DFT results

Cu2NiSn(100) surface (Pmn2_1, orthorhombic), 4.3 Å thick layer by PBE (remark: doubtful: it includes the strain energy of another functional's geometry) => surface energy 1.13 J/m2
GaAl2PAs2 (P3m1, trigonal), neutral P interstitial (P(i)), calculated in a cell of 24 atoms by PBEsol => largest shift of a host atom 1.103 Å
rhombohedral bismuth(III) selenide (R-3m, rhombohedral) by r2SCAN+D3(BJ) => calculated smallest direct gap 0.417 eV; vs measured: band gap = 0.2 eV (trigonal layered, optical measurement)
β-indium monoselenide by HSEsol => calculated widest gap near the Fermi level 1.001 eV, calculated gap between filled and empty levels 1.001 eV; vs measured: band gap = 1.27 eV (300 K, optical absorption)
HfZr(11-20) surface (P-6m2, hexagonal), 4.8 Å thick layer by r²SCAN => work function 3.28 eV
KNa3H4 (Pm-3m, cubic) by PBEsol => bulk modulus 21 GPa
beta-GaSe (P63/mmc), sheet, 3 layers by r2SCAN+D3(BJ) => calculated band gap 1.85 eV; vs measured: GaSe (P63/mmc): band gap = 3.0 eV (film, doped, 2 layers, 77 K, scanning tunnelling spectroscopy)
WMoO4, nanosheet by PBE => electron affinity 5.32 eV